We ran r2SCAN, of the electrons alone on MoO2Br2 (space group Cc) and found that its linear birefringence is 0.233 and its n is 2.264.
When MgScZr (space group P4mm) is calculated with isotropic Eliashberg theory in PBEsol, the isotropic Eliashberg T_c is 1.0 K.
When strontium tellurite (SrTeO₃) (space group P1) is calculated with BEEF-vdW, the crystallographic density D_x is 4.71 g cm⁻³. In the lab, SrTeO3 (phase not stated) shows a density of 4.82 g/cm³.
We ran r2SCAN+rVV10 on AsCrK₂ (space group Cmcm) and found that its maximum local moment m_max is 3.72 μB, its saturation magnetization is 0.00 T and its ferromagnetic stabilization energy relative to the lowest competing magnetic order is -143 meV per magnetic atom.
We ran r2SCAN on GeNa₂O₆Te (space group R3) and found that its volume is 12 Å³/atom. In experiments on GeNa2O6Te (P-31c), the volume is 11.96 Å³/atom (diffraction).
We ran G₀W₀@r2SCAN on mercurous tungstate (Hg₂WO₄) (space group C2/c) (start: r²SCAN) and found that its smallest vertical quasi-particle gap at the G₀W₀ level with an r²SCAN reference is 3.87 eV and its difference between the direct and fundamental band gaps (G0W0 from r2SCAN) is 0.58 eV.
We ran r2SCAN on Al₂B₂CaO₇ (space group R32) and found that its computed electronic band gap is 5.4 eV.
We ran PBEsol on Na₂₀Pt₃Sr₆ (space group P3̄) and found that its crystallographic density D_x is 2.44 g cm⁻³ and its density of states at the Fermi level is 0.49 per eV per atom.
When germanium dioxide (GeO₂) (space group P3̄1m) is calculated with r2SCAN, the crystallographic density D_x is 6.34 g cm⁻³ and the E_coh is 4.88 eV/atom. Measurements on GeO2 (phase not stated) find a density of 4.25 g/cm³ and a cohesive energy of 5.01 eV per atom (heats of formation).
When tantalum pentoxide (Ta₂O₅) (space group Cmmm) is calculated with r2SCAN+rVV10, the volume is 14 Å³/atom. In experiments on Ta2O5 (Pmmm), the volume is 12.73 Å³/atom (diffraction).
When KFeSe2 (space group C2/c) is calculated with r2SCAN, averaged at 300 K, the average hole effective mass is 1.15 m0.
When vanadium pentasulfide (V₂S₅) (space group C2/m) is calculated with r2SCAN (remark: the magnetic order is undecided), the net magnetic moment μ is 0.0 μB per atom.
We ran PBEsol, for the best-conducting or the mean polarisation on HgInMg (space group P4mm) (wavelength: 300, thickness: 10) and found that its lowest plasmon energy for the electric field along the most conductive direction or averaged over directions is 9.86 eV.
We ran r2SCAN+D4 on Bi₂CdS₄ (space group C2/m) and found that its crystallographic density D_x is 6.37 g cm⁻³ and its energy relative to competing phases is 1 meV/atom.
When Li6MgTiN4 (space group P-43m) is calculated with HSE06, the computed minimum direct energy gap is 4.49 eV.
When C₄CdHgN₄Se₄ (space group I4̄) is calculated with r2SCAN, the formation enthalpy is 0.2 eV/atom.